Calculated properties

Within r²SCAN, Al₂Y₄La in #166 is found to have a near-Fermi-level density of states (DOS, window half-width ≈ 0.2 eV) of 0.820 states/eV per atom.

ZnNi₂Co₂Ti₃ in #8 was studied in r²SCAN (remark: doubtful), where its volume equals 13 Å^3/atom.

The (100) surface of Ta4WC5 in C2/m (18.0 Å film) was studied in r²SCAN, where its avg. NN distance rNN equals 2.140 angstrom, its geometric slab thickness excluding atomic radii equals 16.90 angstrom and its min. internuclear distance equals 2.012 angstrom.

Within HISS, Bi₂KSbO₆ in #146 is found to have a computed largest gap near EF of 4.527 eV and a computed E_LUMO − E_HOMO of 4.527 eV.

Substitutional gold on the selenium site (Au_Se) (site 2 of 2) in SeO₂ in #26 (sublattice concentration 1/8) was studied in LDA (remark: doubtful), where its computed largest gap near EF equals 1.165 eV.

Within EV93, the (010) surface of La3NiSi3 in Imm2 (10.8 Å film) is found to have a vacuum work function of 3.2 eV.

Cu₂PdPt in #225 was studied in MGGAC, where its near-Fermi-level density of states (DOS, window half-width ≈ 0.2 eV) equals 1.049 states/eV per atom and its average electron speed at the Fermi level equals 2.074 10⁵ m/s.

the PdCoP (100) surface in #129 (d_slab = 5.3 Å) was studied in r2SCAN+rVV10, where its near-Fermi-level density of states (DOS, window half-width ≈ 0.2 eV) equals 0.523 states/eV per atom.

A neutral S vacancy in Sc4As3S in Cmmm (32-atom cell, from the pure elements) was studied in GGA-PBEsol, where its defect formation enthalpy ΔHf equals 4.5 eV.

Al₂CuLiSe₄ in #82 was studied in DD-RSH-CAM, where its computed largest gap near EF equals 3.723 eV and its computed E_LUMO − E_HOMO equals 3.723 eV.

Within GGA-PBEsol, ordered In₀.₅Al₁.₅NAs in #156 is found to have a θD from elastic constants of 377.5 K.

Within r²SCAN, LaCo2Zn5 in Immm is found to have a cell parameter a of 3.912 angstrom, a length of lattice vector b of 7.206 angstrom, a unit-cell parameter c of 9.113 angstrom, a mass per unit volume of 7.545 g/cm^3, an avg. NN distance rNN of 2.459 angstrom and a min. internuclear distance of 2.363 angstrom.

the ordered CaSnAs₀.₅P₀.₅ (110) surface in #99 (d_slab = 5.9 Å) was studied in GGA-PBEsol (remark: doubtful), where its near-Fermi-level density of states (DOS, window half-width ≈ 0.2 eV) equals 0.388 states/eV per atom.

Within OFR2, a neutral vanadium-on-tin antisite in SnV₃ in #123 (32-atom simulation cell, V-rich chemical potentials) (remark: doubtful: it includes the strain energy of another functional's geometry) is found to have a defect formation enthalpy ΔHf of 0.4 eV.

A neutral Ge vacancy in Fe2Co3Ge in P-3m1 (36-atom cell) was studied in LDA, where its maximum site-projected spin moment equals 2.639 μ_B.

Within HSE, the Ga₂Ba₃Ge₂ (010) surface in #71 (d_slab = 5.0 Å) is found to have a vacuum work function of 2.2 eV.

Within HSE12, NiHfP in #62 is found to have a near-Fermi-level density of states (DOS, window half-width ≈ 0.4 eV) of 0.298 states/eV per atom.

Within HSE, substitutional aluminum on the nickel site (Al_Ni) in hexagonal Ni₃N (sublattice concentration 1/18) (remark: doubtful: it includes the strain energy of another functional's geometry) is found to have a substitutional energy of -1.3 eV.

Within MACE-MPA-0+D3(BJ) (machine-learned potential), BiSb5Se6Te3 in Cm is found to have an enthalpy of formation of -0.2 eV/atom.

Substitutional aluminum on the platinum site (Al_Pt) in NiPtCoMn in #47 (sublattice concentration 1/8) was studied in r²SCAN (remark: doubtful: two programs disagree under PBEsol), where its net μ_spin per cell equals 53.17 μ_B.

Within GGA-PBEsol, Co₂IrTi₃ in #123 is found to have an incompressibility of 199 GPa.

Substitutional niobium on the vanadium site (Nb_V) in Cr₃V in #123 (sublattice concentration 1/8) was studied in HSE, where its near-Fermi-level density of states (DOS, window half-width ≈ 0.4 eV) equals 0.443 states/eV per atom.

Within PET-OMat-S (machine-learned potential), a neutral H interstitial in Ti2TaB6 in P-31m (27-atom cell, from the pure elements) is found to have a defect formation enthalpy ΔHf of 1.8 eV.

Substitutional antimony on the zinc site (Sb_Zn) in ZnSiO₃ in #30 (sublattice concentration 1/8) was studied in HSE, where its computed largest gap near EF equals 3.293 eV and its computed E_LUMO − E_HOMO equals 0.000 eV.

A neutral Al vacancy in TiFe2Al in Fm-3m (32-atom cell) was studied in GGA-PBEsol, where its near-Fermi-level density of states (DOS, window half-width ≈ 0.4 eV) equals 0.839 states/eV per atom, its spin polarization near the Fermi level equals -54.27 %, its net μ_spin per cell equals 10.47 μ_B and its maximum site-projected spin moment equals 1.347 μ_B.

A (0001) film of Cu₄Co (~10 Å slab cut parallel to {111} of the cubic parent structure, with Ru occupying the outermost Cu sites) was studied in r²SCAN, where its magnetic moment per atom equals 0.6 Bohr magnetons per atom.

Within LDA, rock-salt ZrN is found to have a near-Fermi-level density of states (DOS, window half-width ≈ 0.4 eV) of 0.323 states/eV per atom.

Within AM05, substitutional bismuth on the magnesium site (Bi_Mg) in MgLi₂Br₄ in #65 (sublattice concentration 1/8) (remark: doubtful: differences from other cells or methods may come from unequal k-meshes, smearings or other settings) is found to have a maximum site-projected spin moment of 0.506 μ_B.

the AlCuIrTi (110) surface in #216 (d_slab = 4.3 Å) was studied in HISS+SOC, where its computed energy band gap equals 0.0 eV.

Within vdW-DF2, substitutional carbon on the arsenic site (C_As) (site 1 of 2) in CaAsSe₃ in #1 (sublattice concentration 1/6) (remark: doubtful: it includes the strain energy of another functional's geometry) is found to have a substitutional energy of 2.7 eV.

Within HSE, HfPbO₃ in #12 is found to have a volume of 15 Å^3/atom. When HfPbO3 (Pbam) is measured, the volume is 13.97 Å³/atom (diffraction).

Within WC, Al₃Ag in #59 is found to have a computed energy band gap of 0.0 eV.